First-principles data

When a neutral missing Al atom (site 4 of 5) in GaAl5N6 (space group Cm) (supercell of 36 atoms) is calculated with DFT (PBE), the calculated widest gap near the Fermi level is 2.644 eV and the calculated gap between filled and empty levels is 0.302 eV.

We ran r2SCAN0 on a neutral O vacancy (2-fold site) in Sc2H3P3O9 (space group P63/m) (34-atom cell) and found that its calculated widest gap near the Fermi level is 5.672 eV and its calculated gap between filled and empty levels is 5.672 eV.

When a neutral Te-on-Mg antisite defect in PbMgSeTe (space group R3m) (supercell of 28 atoms) is calculated with DFT (r2SCAN), the calculated widest gap near the Fermi level is 0.761 eV and the calculated gap between filled and empty levels is 0.761 eV.

As measured, GaP0.4As0.6 (alloy, F-43m) has a band gap of 1.91 eV (300 K). When ordered GaP0.4As0.6 (space group R3m) is calculated with B3LYP, the calculated widest gap near the Fermi level is 1.991 eV and the calculated gap between filled and empty levels is 1.991 eV.

When substitutional Au on the Zn site in Mg2ZnO3 (space group P-3m1) (sublattice concentration 1/4) is calculated with hybrid DFT (HSE06) (remark: doubtful), the calculated widest gap near the Fermi level is 1.870 eV.

We ran hybrid DFT (HSE06) on ordered Ga0.5Al0.5N (space group P3m1) and found that its calculated widest gap near the Fermi level is 4.111 eV and its calculated gap between filled and empty levels is 4.111 eV.

We ran DFT (PBEsol) on a neutral missing Mg atom in InGaMgO4 (space group R3m) (supercell of 28 atoms) and found that its calculated widest gap near the Fermi level is 1.690 eV and its calculated gap between filled and empty levels is 0.000 eV.

In the lab, LaNbO4 (C2/c) shows an optical gap of 4.35 eV (from a fit that allows for excitons, at an unstated temperature, by diffuse reflectance, on a powder). We ran HSE06@PBE on monoclinic LaNbO4 and found that its calculated widest gap near the Fermi level is 6.184 eV and its calculated gap between filled and empty levels is 6.184 eV.

We ran hybrid DFT (HSE06) on substitutional P on the S site (next to 3 Ge) in ordered Sn0.5Ge0.5S2 (space group P-3m1) (sublattice concentration 1/16) and found that its calculated widest gap near the Fermi level is 0.453 eV, its calculated gap between filled and empty levels is 0.453 eV, its net spin moment of the cell is 1 μB and its largest spin moment on one atom is 0.280 μB.

We ran revTPSS on CuPt-ordered InP0.5As0.5 and found that its calculated widest gap near the Fermi level is 0.250 eV and its calculated gap between filled and empty levels is 0.250 eV.

Measurements on undoped Rb2PtI6 (Fm-3m) find an optical gap of 1.33 eV (powder). We ran hybrid DFT (HSE06) on Cl substituting for I in Rb2PtI6 (space group Fm-3m) (1 in 24) and found that its calculated widest gap near the Fermi level is 1.030 eV and its calculated gap between filled and empty levels is 1.030 eV.

As measured, Cu2PbO2 (C2/c) has a band gap of 1.7 eV (powder, optical measurement). When Cu2PbO2 (space group C2/c) is calculated with WC, the calculated widest gap near the Fermi level is 0.418 eV and the calculated gap between filled and empty levels is 0.418 eV.

We ran DFT (PBEsol) on Ga5AlAs6 (space group R3) and found that its calculated widest gap near the Fermi level is 0.574 eV and its calculated gap between filled and empty levels is 0.574 eV.

When a neutral missing Br atom in VBrCl (space group Cm) (supercell of 36 atoms) is calculated with hybrid DFT (HSE06) (remark: doubtful), the calculated widest gap near the Fermi level is 2.076 eV.

Experimentally, undoped PbCl2 (orthorhombic, Pnma) has a band gap of 4.88 eV (298 K). When substitutional Sb on the Pb site in cotunnite (PbCl2) (space group Pnma) (doped with 12.5% antimony) is calculated with RPBE, the calculated widest gap near the Fermi level is 2.025 eV and the calculated gap between filled and empty levels is 0.913 eV.

Experiment gives Sr3Ti2O7 (I4/mmm) a band gap of 3.14 eV (powder, UV-visible diffuse reflectance). We ran LAK on Ruddlesden–Popper Sr3Ti2O7 and found that its calculated widest gap near the Fermi level is 2.499 eV and its calculated gap between filled and empty levels is 2.499 eV.